First-principles data

Na2HfF6 in No. 70; DFT (r2SCAN); formation enthalpy -3.6 eV atom⁻¹
Li2AuF5 in No. 87; DFT (r2SCAN); formation enthalpy -2.2 eV atom⁻¹
LaCuAl3 in I4mm; DFT (PBE); formation enthalpy -0.5 eV atom⁻¹
NdOs4B4 in No. 86; DFT (PBE); rigidity modulus 105 GPa; Young's modulus 278 GPa
RbGaSe2 in I-42d; r2SCAN+rVV10; V/N 29 Å^3/atom
TlW6Br9Cl4 in No. 44; G0W0 with spin-orbit coupling; calculated electronic band gap 3.1 eV
CaMg3Mn4O12 in No. 204; r2SCAN+U; maximum local magnetic moment 2.54 Bohr magnetons; magnetization 0.00 T; energy of the lowest non-ferromagnetic order relative to the ferromagnetic state -11 meV per magnetic atom
MnO(OH) in Pnma; DFT (r2SCAN); V/N 9 Å^3/atom [observed: volume 8.72 Å³/atom (diffraction)]
MnO in No. 61; PBE+U; calculated lowest direct bandgap 1.22 eV
Rb2BaCaBr6 in P21/c; r2SCAN+rVV10; V/N 38 Å^3/atom
RbLuF4 in No. 174; hybrid DFT (HSE06); calculated electronic band gap 8.8 eV
AgCrS2 in R3m; hybrid DFT (HSE06); calculated electronic band gap 2.0 eV
scheelite-type ThGeO4; r2SCAN+rVV10; ρ_calc 8.05 g/cm³; E_hull (compound itself excluded from the hull) 1 meV/atom; E_coh per atom 6.72 eV atom⁻¹ [observed: density 7.98 g/cm³ (scheelite (α), directly measured density)]
SrCaFe2O5 in No. 5; PBE+U; V/N 13 Å^3/atom
LiTaS3 in C2/m, no spin; DFT (r2SCAN); V/N 20 Å^3/atom
LiCdAlF6 in No. 149; r2SCAN+rVV10; rigidity modulus 11.2 GPa; Young's modulus 30.1 GPa